With r2SCAN+U, we obtain for FeW(PO4)2 (P2_1/m) a volume of 12.0 Å³/atom. With r2SCAN, we obtain for CsRb14Tl27 (P-62m) a volume of 40.1 Å³/atom. Calculations on Ca4BiS2 (Cmcm) with r2SCAN+rVV10 yield a volume of 27.5 Å³/atom. Calculations on LaMgPd2Zn (I-4m2) with r2SCAN yield a volume of 20.2 Å³/atom. With r2SCAN, we obtain for LaMgAu4Al2 (R-3m) a volume of 19.6 Å³/atom. With r2SCAN, we obtain for LaCu4AsP2 (P4/nmm) a volume of 15.9 Å³/atom. Calculations on copper(I) chloride (Pa-3) with r2SCAN yield a volume of 17.3 Å³/atom. When CuCl (P63mc) is measured, the volume is 21.25 Å³/atom (diffraction). Calculations on Ta4Nb4Mo3 (C2/m) with r2SCAN yield a volume of 17.3 Å³/atom. With r2SCAN, we obtain for Ti8C5 (R-3m) a volume of 12.3 Å³/atom. Calculations on Ho6Ni2Sn (Immm) with r2SCAN yield a volume of 24.8 Å³/atom. Calculations on LaCu2Ga5 (Immm) with r2SCAN yield a volume of 17.5 Å³/atom. With r2SCAN+U+rVV10, we obtain for KBa2CrCl8 (P-1) a volume of 27.5 Å³/atom. Calculations on ZrFeRu2C (P4/mmm) with r2SCAN yield a volume of 13.0 Å³/atom. With r2SCAN, we obtain for Y3NbRu4 (P4/mmm) a volume of 18.5 Å³/atom. Calculations on BaPdPt2 (R-3m) with r2SCAN yield a volume of 20.3 Å³/atom. With r2SCAN, we obtain for RbTl4F5 (I4/m) a volume of 21.8 Å³/atom. Calculations on C12H10MnN4O10 (C2/c) with r2SCAN+rVV10 yield a volume of 9.3 Å³/atom. With r2SCAN, we obtain for NiTa4S8 (P6_3/mmc) a volume of 17.8 Å³/atom. Calculations on CsTiBr4 (C2/c) with r2SCAN+U+rVV10 yield a volume of 37.4 Å³/atom. With r2SCAN, we obtain for Pd3Au2Al2 (C2/m) a volume of 15.5 Å³/atom. Calculations on LiCoInF6 (P42nm) with r2SCAN+U yield a volume of 12.0 Å³/atom. Calculations on NiPdNpO6 (P-31c) with r2SCAN+U yield a volume of 11.6 Å³/atom. Calculations on lead cyanamide (Pnma) with r2SCAN+rVV10 yield a volume of 15.5 Å³/atom. In experiments on PbCN2 (Pna21), the volume is 15.75 Å³/atom (diffraction). Calculations on CsPaOsO6 (Imma) with r2SCAN yield a volume of 17.4 Å³/atom.